Computed values

| Compound | Symmetry | Theory | Vickers hardness (empirical estimate) [GPa] | Longitudinal speed of sound in a polycrystal [km/s] | Transverse speed of sound in a polycrystal [km/s] | Elastic Debye temperature [K] | measured |
|---|---|---|---|---|---|---|---|
| ordered Al0.75Ga0.25Sb | P-43m | DFT (PBEsol) | 4.432 | 4.517 | 2.542 | 273.6 | - |
| Al6AsP5 | Cm | DFT (PBEsol) | 6.745 | 7.441 | 4.145 | 499.3 | - |
| ordered Al0.75Ga0.25As | P-43m | DFT-LDA | 6.570 | 5.617 | 3.222 | 378.5 | - |
| ordered In0.5Al0.5P0.25Sb0.25As0.5 | Cmm2 | DFT (PBEsol) | 4.632 | 4.698 | 2.570 | 287.3 | - |
| Ge3N4 | I-43d | DFT (PBEsol) | 15.16 | 7.499 | 4.177 | 617.2 | Ge3N4 (Fd-3m): nanoindentation hardness 31 GPa (polycrystal, nanoindentation) |
| spinel Sn3N4 | Fd-3m | r2SCAN meta-GGA | 16.21 | 6.682 | 3.809 | 533.1 | nanoindentation hardness 13 GPa (polycrystal, load 0.003 N, nanoindentation) |
| In3Al3P2As3Sb | Pmm2 | DFT (PBEsol) | 4.874 | 4.856 | 2.666 | 301.0 | - |
| Al2B4SbPAs4 | Cm | HSE12s | 12.74 | 7.007 | 4.303 | 553.3 | - |